| Compound | Symmetry | Case | Method | Remark | Result | experiment |
|---|---|---|---|---|---|---|
| trigonal C3 Nb1 Ta2 (10-10) surface | P-3m1, No. 164 | 11.0 Å film | r²SCAN | - | surface formation energy 3.43 J m-2 | - |
| C54 TiGe2 | Fddd | (010) surface, 10.7 Å film | WC | - | density of states N(E) averaged over approximately E_F ± 0.2 eV 0.525 states/eV per atom | - |
| LiBaF3 | Pm-3m | neutral F vacancy, 40-atom cell | DFT-LDA | - | net spin magnetic moment per cell 1 Bohr magnetons; maximum local spin moment 0.158 Bohr magnetons | - |
| Ti2NbN3 | C2/m | - | GGA-PBE | - | shortest interatomic contact 2.083 angstrom | - |
| orthorhombic Hg1 S1 Te1 Zn1 | Pmm2, No. 25 | As_{Te} defect, 1 in 8 | r²SCAN | - | unit cell dimension a 4.091 angstrom; b 4.266 angstrom; unit cell dimension c 6.089 angstrom; doped-site bond distance d_avg, averaged over the 4 nearest neighbours 2.484 angstrom; relative change in mean atomic volume -1.721 % | - |
| rhombohedral S1 Se1 W1 | R3m, No. 160 | 2D slab, 3 layers | PBE+D3(BJ) | doubtful | conduction band minimum below the vacuum level 3.27 eV | - |
| hexagonal Ga2 Se1 Te1 | P63mc, No. 186 | 2D slab, 2 layers | DFT-LDA | - | direction-averaged hole mass m_h (harmonic mean) 0.198 m0 | - |
| B2 RuTi (110) surface | Pm-3m, No. 221 | 10.8 Å film | GGA-PBEsol | - | density of states N(E) averaged over approximately E_F ± 0.2 eV 0.677 states/eV per atom | - |
| S6 Sn2 Zr1 | - | 2D slab | r²SCAN | - | unit cell dimension a 3.672 angstrom; b 19.21 angstrom; mean NN distance 2.565 angstrom; thickness between the outermost atoms 2.943 angstrom; mean bond length at the S site for 3-fold coordination 2.578 angstrom | - |
| cubic Al1 Nb1 Ru2 | Fm-3m, No. 225 | Ru_{Al}^× defect, 32-atom cell, from the pure elements | DFT-LDA | - | defect formation energy 3.32 eV | - |
| fct FePt (110) surface | - | 11.4 Å film | MEAM (force field) | - | surface formation energy 2.76 J m-2 | - |
| rock-salt TiN | Fm-3m | (110) surface, 4.5 Å film | GGA-PBE | - | work function 3.22 eV | TiN (Fm-3m): work function 4.7 eV |
| D0c Pt3Al | - | - | r²SCAN | - | unit cell dimension a 5.474 angstrom; unit cell dimension c 7.888 angstrom | - |
| trigonal S1 Sn1 Te1 | P3m1, No. 156 | 2D slab, 2 layers | r²SCAN+rVV10 | - | calculated E_g 0.00 eV | - |
| tetragonal N4 O3 Si3 Y2 | P-421m, No. 113 | - | MACE-MPA-0 (machine-learned potential) | - | E_f -2.19 eV per atom | - |
| CoCl2 | P-3m1 | sheet, 3 layers | HSEsol | - | maximum local spin moment 2.660 Bohr magnetons | - |
| wurtzite InN (10-10) surface | - | 6.1 Å film | r²SCAN | - | calculated E_g^dir 0.774 eV | bulk InN (P63mc): band gap 0.7 eV (photoluminescence) |
| trigonal Ge2 Sc2 Se5 | P-3m1, No. 164 | 2D slab, 1 layer | rev-vdW-DF2 | - | calculated E_g 0.98 eV | - |
| triclinic Cd3 Ge2 O12 Si2 Zn1 | P1, No. 1 | - | HSE | - | calculated E_g 3.88 eV | - |
| InGaAl2N4 | Pm | neutral N vacancy (site 3 of 4), 32-atom cell | GGA-PBEsol | doubtful: the moment doesn't fit the electron count, so bands are partly filled on this k-mesh | calculated largest gap near E_F 2.230 eV; calculated energy gap between occupied and unoccupied states 0.000 eV | - |
| orthorhombic Ge1 Pd1 Pt1 Si1 (100) surface | Pmn21, No. 31 | 5.4 Å film | GGA-PBEsol | - | density of states N(E) averaged over approximately E_F ± 0.2 eV 0.487 states/eV per atom | - |
| HgZnF4 | - | (100) film, about 10 Å thick ({110} on the underlying tetragonal axes), with Cl for the outermost F | HSE06@PBE | - | conduction band minimum below the vacuum level 5.93 eV | - |
| D023 ZrAl3 (100) surface | - | 4.0 Å film | GGA-PBE | - | density of states N(E) averaged over approximately E_F ± 0.2 eV 0.671 states/eV per atom | - |
| rhombohedral C2 Hf1 Zr1 | R-3m, No. 166 | Zr_{Hf}^× defect, under +1% of biaxial strain in the (0001) plane ({111} on the underlying cubic axes), 32-atom cell | optB88-vdW | - | density of states N(E) averaged over approximately E_F ± 0.4 eV 0.154 states/eV per atom | - |